DFT results

When C12H11ClN2O3 [No. 4] is calculated with r2SCAN+rVV10, the mean atoms-in-molecules (AIM) basin volume for C is 9.9 Å3, the mean atoms-in-molecules (AIM) basin volume for H is 5.2 Å3, the mean atoms-in-molecules (AIM) basin volume for O is 16.5 Å3, the mean atoms-in-molecules (AIM) basin volume for N is 12.7 Å3 and the mean atoms-in-molecules (AIM) basin volume for Cl is 30.4 Å3. We ran r2SCAN on Hf3Rh4Cu [No. 47] and found that its EFG Vzz (Cu) is -2.96 ×10²¹ V/m², its ηQ(Cu) is 0.05, its magnitude of the Cu quadrupole coupling constant is 15.7 MHz and its highest NQR transition frequency for Cu is 7.87 MHz. When Na3As-type sodium antimonide is calculated with r2SCAN+rVV10, the cell volume per atom is 29 Å^3/atom. As measured, Na3Sb (P63/mmc) has a volume of 29.48 Å³/atom (diffraction). When Sc3NbNi8 [R3m] is calculated with r2SCAN, the mean atoms-in-molecules (AIM) basin volume for Sc is 10.5 Å3, the mean atoms-in-molecules (AIM) basin volume for Nb is 15.3 Å3 and the mean atoms-in-molecules (AIM) basin volume for Ni is 14.0 Å3. When Ni7Pt4 [P-1] is calculated with r2SCAN, the elastic constant C45 is 21.1 GPa, the elastic constant C46 is 4.4 GPa and the elastic constant C56 is 14.2 GPa. We ran r2SCAN shifted to the HSE06 gap + SOC on SrBi2O(BO3)2 [No. 176] and found that its real part of the refractive index at 589 nm with the electric field perpendicular to c is 2.30 and its refractive index n in the crystallographic c direction at λ = 589 nm is 2.20. We ran r2SCAN on CuV2Se4 [No. 227] and found that its E_f is -0.8 eV per atom. We ran r2SCAN on ErNi4Cd [F-43m] and found that its elastic constant C11 is 230 GPa, its elastic constant C12 is 111 GPa and its elastic constant C44 is 80.0 GPa. When Mg8Ga3Sn3 [No. 2] is calculated with r2SCAN, the DOS at EF with SOC is 0.37 per eV per atom. We ran r2SCAN+rVV10 on Li2YAcTe4 [No. 10] and found that its mean atoms-in-molecules (AIM) basin volume for Li is 4.5 Å3, its mean atoms-in-molecules (AIM) basin volume for Y is 16.8 Å3, its mean atoms-in-molecules (AIM) basin volume for Ac is 26.4 Å3 and its mean atoms-in-molecules (AIM) basin volume for Te is 49.1 Å3. When YMg7Zn5 [Imm2] is calculated with r2SCAN, the imaginary part of the dielectric constant due to interband transitions at 3 eV is 9.8 and the imaginary part of the dielectric constant due to interband transitions at 5 eV is 2.4. We ran r2SCAN on VNiZn [No. 59] and found that its largest sphere-integrated spin magnetic moment is 0.49 μ_B. When La7Ni3 [No. 186] is calculated with r2SCAN, the EFG Vzz (Ni) is 5.53 ×10²¹ V/m², the ηQ(Ni) is 0.98, the magnitude of the Ni quadrupole coupling constant is 21.7 MHz and the highest NQR transition frequency for Ni is 12.4 MHz. We ran r2SCAN+rVV10 shifted to the HSE06 gap on RbLaZnBr6 [P-31c] and found that its real part of the refractive index at 589 nm with the electric field perpendicular to c is 1.85 and its refractive index n in the crystallographic c direction at λ = 589 nm is 1.80. When LaCrGeO5 [No. 55] is calculated with r2SCAN+U, the cell volume per atom is 12 Å^3/atom. When Sr2Ag5In5 [No. 47] is calculated with r2SCAN, the reflectance trough wavelength is 690 nm and the minimum reflectance of the dip is 61 %.